Simulation summary

- trigonal WTiN2 in P-3m1: DFT (PBEsol) density of states N(E) averaged over approximately E_F ± 0.2 eV 0.214 states/eV per atom, mean Fermi speed 4.073 10⁵ m/s
- orthorhombic Mo2GeSi3 in Amm2: r2SCAN meta-GGA density of states N(E) averaged over approximately E_F ± 0.2 eV 0.073 states/eV per atom
- B4N2AsP in P1: GFN1-xTB (tight binding) density of states N(E) averaged over approximately E_F ± 0.2 eV 0.212 states/eV per atom
- delta-TiH2: TPSS density of states N(E) averaged over approximately E_F ± 0.2 eV 0.570 states/eV per atom, mean Fermi speed 1.941 10⁵ m/s
- 3R-AgNiO2 in R-3m: DFT (PBEsol) density of states N(E) averaged over approximately E_F ± 0.2 eV 0.577 states/eV per atom, mean Fermi speed 2.491 10⁵ m/s, spin polarisation of the electronic states near the Fermi level 60.34 %, maximum atom-resolved spin moment 0.595 μB [lab value: AgNiO2 (2H delafossite, charge-ordered tripled cell, P6322): ordered moment 1.552 μB (for Ni, 4 K, neutron powder diffraction)]
- cubic NiCu in Pm-3m: rSCAN (remark: doubtful) density of states N(E) averaged over approximately E_F ± 0.2 eV 1.194 states/eV per atom, spin polarisation of the electronic states near the Fermi level -73.36 %
- orthorhombic NbTi in Cmmm: DFT (PBE) density of states N(E) averaged over approximately E_F ± 0.2 eV 1.641 states/eV per atom, mean Fermi speed 3.735 10⁵ m/s
- orthorhombic HfCoSi2 in Pmmm: r2SCAN meta-GGA density of states N(E) averaged over approximately E_F ± 0.2 eV 0.543 states/eV per atom, mean Fermi speed 4.275 10⁵ m/s
- trigonal NbS2 in P-3m1: DFT (PBEsol) density of states N(E) averaged over approximately E_F ± 0.2 eV 0.539 states/eV per atom, mean Fermi speed 4.878 10⁵ m/s
- monoclinic NbPtS2Se2 in P2/m, using the VPtS2Se2 cell parameters: DFT (PBE) density of states N(E) averaged over approximately E_F ± 0.2 eV 0.651 states/eV per atom
- tetragonal IrCoNiSi6 in I4mm, -1.5% isotropic strain within the (001) plane: AM05 density of states N(E) averaged over approximately E_F ± 0.2 eV 0.275 states/eV per atom
- tetragonal SrCaHfIrO6 in I-4, +2.25% [100] uniaxial strain, lateral dimensions fixed: DFT (PBEsol) density of states N(E) averaged over approximately E_F ± 0.2 eV 0.457 states/eV per atom, spin polarisation of the electronic states near the Fermi level -45.13 %, maximum atom-resolved spin moment 0.504 μB, strain-induced change in total energy 4.517 meV atom⁻¹, axial stress under uniaxial loading (tensile positive) 5.444 GPa
- rhombohedral SnSi4CGe4 in R3m, under 4 GPa pressure: DFT (PBE) density of states N(E) averaged over approximately E_F ± 0.2 eV 0.141 states/eV per atom
- orthorhombic Hf2ZrTi2N5 in Imm2, +3% biaxial strain in (001), no Poisson relaxation: DFT (PBEsol) density of states N(E) averaged over approximately E_F ± 0.2 eV 0.388 states/eV per atom, strain-induced change in total energy 36.47 meV atom⁻¹, average in-plane stress (σ_xx + σ_yy)/2 (tensile > 0) 17.15 GPa
- Si5C4Ge in Imm2, -3% uniaxial strain along [010]: r2SCAN meta-GGA density of states N(E) averaged over approximately E_F ± 0.2 eV 0.069 states/eV per atom, axial stress under uniaxial loading (tensile positive) -11.02 GPa
- tetragonal ZrCrN2 in P4/mmm, +1.5% isotropic strain within the (001) plane: r2SCAN meta-GGA density of states N(E) averaged over approximately E_F ± 0.2 eV 0.355 states/eV per atom, mean Fermi speed 5.475 10⁵ m/s, spin polarisation of the electronic states near the Fermi level 47.87 %, maximum atom-resolved spin moment 3.186 μB, strain-induced change in total energy 6.965 meV atom⁻¹, average in-plane stress (σ_xx + σ_yy)/2 (tensile > 0) 6.678 GPa
- Pd4GeTi in P-6m2, at 3 GPa: DFT (PBEsol) density of states N(E) averaged over approximately E_F ± 0.2 eV 0.715 states/eV per atom
- In2Al2N3P in Pmm2, +3% uniaxial strain along [100], other dimensions held: PBE+D4 density of states N(E) averaged over approximately E_F ± 0.2 eV 0.065 states/eV per atom
- cubic ScN: DFT (PBEsol) density of states N(E) averaged over approximately E_F ± 0.2 eV 0.030 states/eV per atom
- Ge2Si3C3Sn2 in P3m1: optB88-vdW density of states N(E) averaged over approximately E_F ± 0.2 eV 0.149 states/eV per atom
- orthorhombic HfTaSi2 in Immm, using the TiTaSi2 cell parameters: r2SCAN meta-GGA density of states N(E) averaged over approximately E_F ± 0.2 eV 0.362 states/eV per atom, mean Fermi speed 7.304 10⁵ m/s
- orthorhombic PbTaNb2O6 in Amm2: DFT-LDA (remark: doubtful) density of states N(E) averaged over approximately E_F ± 0.2 eV 0.329 states/eV per atom
- SrZrC2I2 in Cm: DFT-LDA density of states N(E) averaged over approximately E_F ± 0.2 eV 0.357 states/eV per atom
- B2 LuAu, +3% isotropic strain within the (001) plane: r2SCAN meta-GGA (remark: doubtful: the k-mesh, or the interpolation on it, may be too coarse) density of states N(E) averaged over approximately E_F ± 0.2 eV 0.478 states/eV per atom